crystal	space group	theory	V/N [Å³/atom]	lab value
Pb3CdS4	Imm2	PET-MAD-S 1.6 (machine-learned potential)	25.9	-
barium molybdate (BaMoO4)	P2_1/m	PBEsol	16.9	BaMoO4 (I41/a): volume 16.67 Å³/atom (298 K, diffraction)